DFT results

argutite (GeO₂), uniaxial strain ∥ [001]: +2%, transverse dimensions constant; rigid-ion Morse (force field) (remark: without LO-TO splitting); maximum zone-center phonon frequency (no LO-TO splitting) 952 cm-1; vs lab value: unstrained GeO2 (rutile-type, P42/mnm): highest zone-centre phonon = 873 cm⁻¹ (300 K, micro-Raman spectroscopy)
ordered Zn₀.₅Cd₀.₅Al₂O₄ [No. 216]; MACE-MPA-0 (machine-learned potential) (remark: without LO-TO splitting); maximum zone-center phonon frequency (no LO-TO splitting) 787 cm-1
CsZnF3 [Pm-3m]; PET-MAD-S 1.6 (machine-learned potential) (remark: without LO-TO splitting); maximum zone-center phonon frequency (no LO-TO splitting) 292 cm-1
NiAs-type PtSn [No. 194]; DFT-r2SCAN (remark: without LO-TO splitting); maximum zone-center phonon frequency (no LO-TO splitting) 187 cm-1